Simulation summary

| formula | symmetry | case | functional | remark | result | measured |
|---|---|---|---|---|---|---|
| Sn2Ge4SiC | #42 | - | DFT (PBEsol) | - | formation energy 0.31 eV/atom | - |
| K6PbGeSe6 | Cm | - | PBEsol+D3(BJ) | doubtful: it includes the strain energy of another functional's geometry | formation energy -0.92 eV/atom | - |
| Y-Au-Zn compound Y4Au3Zn | #123 | - | HSE06 hybrid DFT | - | theoretical band gap 0.00 eV | - |
| CoC2N2S2 | C2/m | at 2 GPa | PBE0 | doubtful: the run may have ended in a false, metastable or unconverged electronic or spin state | theoretical band gap 2.24 eV | CoC2N2S2 (C2/m) at ambient pressure: band gap = 3.2 eV (powder, diffuse reflectance) |
| Al2SbAs | P4/mmm | +2.4% uniaxial strain along [110] | PET-OMat-S (machine-learned potential) | without LO-TO splitting | highest zone-center phonon frequency 263 cm-1 | - |
| Ge3Si2C | #119 | biaxial ε_∥ = -0.5%, (001) plane | r2SCAN meta-GGA | - | volume 17.9 Å³/atom | - |
| MgAl2SnO6 | R3 | - | rigid-ion Morse (force field) | - | lowest optical phonon at the zone centre (negative if imaginary) 217.2 cm⁻¹ | - |
| strontium magnesium hydride Sr2MgH6 | #164 | - | PBEsol+D3(BJ) | - | formation energy -0.65 eV/atom | - |